DFT results

K₂O₈PbSe₂ (R3̄m, no. 166), (112̄0) plane strained biaxially by -0.8% by TPSSh -> calculated band gap 4.77 eV
AuHSe (P1̄, no. 2) by HISS -> calculated band gap 0.55 eV
β-cristobalite-type GeO₂ (I4̄2d, no. 122) by DFT (LDA) -> calculated band gap 3.72 eV [observed: GeO2 (rutile, P42/mnm): optical gap 5.35 eV (direct-allowed transition)]
Hg₃Se₂Te (Pmm2, no. 25) by vdW-DF3-opt1 -> calculated band gap 0.00 eV
Rb2TlTaSe4 (I-42m) by DFT (PBEsol) -> calculated band gap 2.07 eV
AsBeLi (P4/nmm, no. 129) by r²SCAN+D3(BJ) -> calculated band gap 1.41 eV
MgCN2 (C2/m) by r²SCAN50 -> calculated band gap 8.04 eV
AlAs₃Ga₅P₃ (P3m1, no. 156) by hybrid DFT (HSE06) -> calculated band gap 1.78 eV
CdHg₃Se₃Te (R3m, no. 160) by HISS -> calculated band gap 0.54 eV
AuCl₄K₅ (C2/m, no. 12) by GW (G0W0@HSE06) -> calculated band gap 5.97 eV
MgPtSbZn (F4̄3m, no. 216) by N12-SX -> calculated band gap 0.00 eV
ordered Cd₀.₆Hg₀.₄S (I4̄m2, no. 119) by mBJ -> calculated band gap 1.58 eV
AgGaPd (P6̄m2, no. 187), lattice fixed to that of MgPdGa by hybrid DFT (HSE06) -> calculated band gap 0.00 eV
CaClNSr (R3̄m, no. 166) by hybrid DFT (HSE06) -> calculated band gap 3.23 eV
HfS₃Se₃Zr₂ (P3m1, no. 156) by DFT (LDA) -> calculated band gap 0.53 eV
Al₅As₆In₂Sb (R3m, no. 160) by evGW0@r²SCAN (remark: doubtful) -> calculated band gap 0.66 eV
chalcopyrite AgAlTe₂, +1.6% axial strain along [110] at fixed cross-section by hybrid DFT (HSE06) -> calculated band gap 1.99 eV [observed: unstrained AgAlTe2 (I-42d): band gap 2.3 eV]
Ag₈Al (I4/mmm, no. 139), +3% biaxial strain parallel to (110), zero out-of-plane strain by hybrid DFT (HSE06) -> calculated band gap 0.00 eV
ClKO₃ phase I by PBEsol+D3 -> calculated band gap 5.68 eV [observed: band gap 8.0 eV (reflection and photoemission yield spectra)]
CrV₃W₂ (Amm2, no. 38) by hybrid DFT (HSE06) -> calculated band gap 0.00 eV
InAl3P2As2 (R3m), at 2 GPa by hybrid DFT (HSE06) -> calculated band gap 1.94 eV
MoPd₄ (R3̄m, no. 166) by DFT (LDA) -> calculated band gap 0.00 eV
1T-HfSe₂ (P3̄m1, no. 164), under uniaxial strain of -2.4% in the [112̄0] direction by DFT (LDA) -> calculated band gap 0.00 eV [observed: HfSe2 (P-3m1): band gap 1.13 eV (n-type)]
AlIn₂N₄Sc (Cmmm, no. 65) by hybrid DFT (HSE06) -> calculated band gap 2.22 eV